rev-vdW-DF2 gives Ge₂Bi₂STe₄ in R3m, No. 160 a lattice constant a of 4.209 Å, a lattice constant c of 53.00 Å, a density of 6.772 g/cm³ and a mean distance to the nearest neighbour of 2.926 Å.

DFT-PBEsol gives TaMoC2 in Imm2 a lattice constant a of 2.942 Å, a lattice constant b of 5.689 Å, a lattice constant c of 5.127 Å, a density of 11.64 g/cm³ and a mean distance to the nearest neighbour of 2.184 Å.

In experiments on Mo (Im-3m), a = 3.15 Å and the density is 10.28 g/cm³. DFT-PBEsol predicts that bcc molybdenum has a lattice constant a of 3.132 Å, a density of 10.37 g/cm³ and a mean distance to the nearest neighbour of 2.713 Å.

DFT-PBE predicts that intermetallic PdZnAl₄ in I422, No. 97 has a lattice constant a of 6.237 Å, a lattice constant c of 5.021 Å, a density of 4.756 g/cm³, a mean distance to the nearest neighbour of 2.622 Å, a shortest distance from Pd to its first shell of neighbours of 2.510 Å and a longest distance from Pd to its first shell of neighbours of 2.678 Å.

DFT-PBE gives intermetallic TiNbFe₄ in P3m1, No. 156 a lattice constant a of 4.776 Å and a lattice constant c of 7.841 Å.

When Zr0.5Ti0.5O2 (orthorhombic, Pbcn) is measured, the density is 5.15 g/cm³ (theoretical density from unit cell). DFT-PBE predicts that ordered Zr₀.₅Ti₀.₅O₂ in P2₁/m, No. 11 has a lattice constant a of 5.369 Å, a lattice constant b of 3.460 Å, a lattice constant c of 7.414 Å, a density of 5.027 g/cm³, a mean distance to the nearest neighbour of 1.977 Å and a β of the conventional cell of 103.0 °.

As measured, MgSiN2 (R-3m) has a = 2.838, c = 14.558 Å (powder). As measured, MgSiN2 (Pna21) has a density of 3.12 g/cm³ (X-ray density, X-ray powder diffraction). DFT-PBEsol predicts that MgSiN2 in R-3m has a lattice constant a of 2.831 Å, a lattice constant c of 14.57 Å, a density of 3.959 g/cm³ and a mean distance to the nearest neighbour of 1.985 Å.

DFT-PBE predicts that barium strontium copper oxide (BaSrCuO₃) in Imm2, No. 44 (-2% (001) biaxial strain) has a lattice constant a of 3.640 Å, a lattice constant b of 4.015 Å, a lattice constant c of 13.15 Å, a density of 5.813 g/cm³, a mean distance to the nearest neighbour of 2.193 Å and a shortest distance from O to its first shell of neighbours of 1.953 Å.

When unstrained SnO (litharge type (B10), P4/nmm) is measured, a = 3.796 Å. When unstrained SnO (tetragonal, P4/nmm) is measured, the density is 6.446 g/cm³. r2SCAN+D3(BJ) gives alpha-stannous oxide (-1.2% (001) biaxial strain) a lattice constant a of 3.755 Å, a lattice constant c of 4.805 Å, a density of 6.605 g/cm³, a mean distance to the nearest neighbour of 2.210 Å, a shortest distance from Sn to its first shell of neighbours of 2.210 Å and a longest distance from Sn to its first shell of neighbours of 2.210 Å.

DFT-r2SCAN gives intermetallic RuPt in R3̄m, No. 166 (+0.5% (0001) biaxial strain) a lattice constant a of 2.749 Å, a lattice constant c of 13.31 Å, a density of 16.93 g/cm³, a mean distance to the nearest neighbour of 2.728 Å, a shortest distance from Pt to its first shell of neighbours of 2.728 Å and a longest distance from Pt to its first shell of neighbours of 2.749 Å.

DFT-r2SCAN gives Hf₃Si₃N₈ in Imm2, No. 44 (at p = 4 GPa) a lattice constant a of 5.679 Å, a lattice constant b of 6.139 Å, a lattice constant c of 8.769 Å, a density of 7.950 g/cm³, a mean distance to the nearest neighbour of 1.858 Å and a shortest distance from Hf to its first shell of neighbours of 2.021 Å.

DFT-PBEsol predicts that TaNbC2 in P-6m2 has a lattice constant a of 3.025 Å, a lattice constant c of 5.710 Å, a density of 10.93 g/cm³, a mean distance to the nearest neighbour of 2.255 Å, a shortest distance from C to its first shell of neighbours of 2.254 Å and a longest distance from C to its first shell of neighbours of 2.258 Å.

r2SCAN+D3(BJ) gives TiPt3Se8 in C2/m (+1.2% biaxial strain in the (100) plane) a lattice constant a of 22.55 Å, a lattice constant b of 3.731 Å, a lattice constant c of 6.419 Å, a density of 8.100 g/cm³, a mean distance to the nearest neighbour of 2.527 Å and a shortest distance from Ti to its first shell of neighbours of 2.577 Å.

DFT (LDA) gives ordered Mg₀.₅Zn₀.₅O in P3m1, No. 156 (+1% (0001) biaxial strain) a lattice constant a of 3.259 Å, a lattice constant c of 15.06 Å, a density of 4.373 g/cm³, a mean distance to the nearest neighbour of 1.958 Å, a shortest distance from Zn to its first shell of neighbours of 1.959 Å and a longest distance from Zn to its first shell of neighbours of 1.979 Å.

DFT-PBEsol predicts that L11 NiCu in R-3m has a lattice constant a of 2.472 Å, a lattice constant c of 12.19 Å, a density of 9.436 g/cm³, a mean distance to the nearest neighbour of 2.472 Å, a shortest distance from Cu to its first shell of neighbours of 2.472 Å and a longest distance from Cu to its first shell of neighbours of 2.483 Å.

DFT (LDA) gives CdSn3S2Se2 in R-3m (+1% biaxial strain in the (0001) plane) a lattice constant a of 4.087 Å, a lattice constant c of 38.84 Å, a density of 6.122 g/cm³, a mean distance to the nearest neighbour of 2.840 Å, a shortest distance from Sn to its first shell of neighbours of 2.856 Å and a longest distance from Sn to its first shell of neighbours of 2.933 Å.